As measured, GdAg2 (I4/mmm) has a = 3.726 Å (C11 type). At the r2SCAN+D4 level, GdAg₂ in I4/mmm, No. 139 shows a cell parameter a of 3.727 Å and a c of 9.274 Å.

In experiments on InAs (F-43m), the bulk modulus is 60 GPa (zincblende). At the B3LYP level, zinc-blende InAs in F4̄3m, No. 216 shows a bulk modulus K of 49 GPa.

Experiment gives Fe2B2O5 (P-1) a band gap of 3.6 eV (absorption edge from diffuse reflectance). According to G0W0 from r2SCAN with spin-orbit coupling, Fe2B2O5 in P-1 (on the r2SCAN+U structure) has a calculated band gap of 2.90 eV.

At the r2SCAN0 level, Mg₄Nb₂O₉ in P3̄c1, No. 165 shows a calculated band gap of 6.50 eV.

At the HSEsol level, β-PdH shows a C33 of 246 GPa, a C44 of 73.2 GPa and a C66 of 73.2 GPa.

At the SCAN level, Rh₂Si in Pnma, No. 62 shows a net magnetization of 0.00 μ_B/atom.

According to RPBE, Ba₂BiInSe₅ in Cmc2₁, No. 36 has a ΔEf of -1.18 eV per atom.

At the LAK level, spinel LiTi₂O₄ in Fd3̄m, No. 227 shows a Ti spin moment of 0.24 μ_B.

In experiments on KH3Se2O6 (Pbcn), the formation enthalpy is -1329.1 kJ/mol (polycrystal, 298.15 K, solution calorimetry). According to rVV10, KH3Se2O6 in Pbcn has a ΔEf of -1.11 eV per atom.

Experimentally, Ni2Mo3O8 (P63mc) has a = 5.747, c = 9.863 Å (15 K, neutron powder diffraction). At the HSE06+D3 level, Ni2Mo3O8 in P63mc (remark: D3 may have made this false) shows a cell parameter a of 5.675 Å and a c of 9.859 Å.

At the r2SCAN+D4 level, scheelite-type EuWO₄ shows a ΔEf of -2.90 eV per atom.

Experimentally, HfC (Fm-3m) has a formation enthalpy of -208 kJ/mol, or -1.078 eV/atom (298 K). According to PBE0, B1 HfC has a ΔEf of -1.02 eV per atom.